Calculated properties

PET-OMat-S (machine-learned potential) run on LiHg2GaTe4 (I-42m) finished: mean atomic volume = 33.8 Å^3/atom
HSE06 run on Ta2Nb7 (C2/m) finished: mean atomic volume = 17.9 Å^3/atom
r2SCAN+SOC run on Sc6Ru3Pd2 (Immm) finished: mean atomic volume = 18.0 Å^3/atom
r2SCAN run on CoSe (Fm-3m) finished: mean atomic volume = 14.8 Å^3/atom [experiment: CoSe (P63/mmc): volume = 15.12 Å³/atom (diffraction)]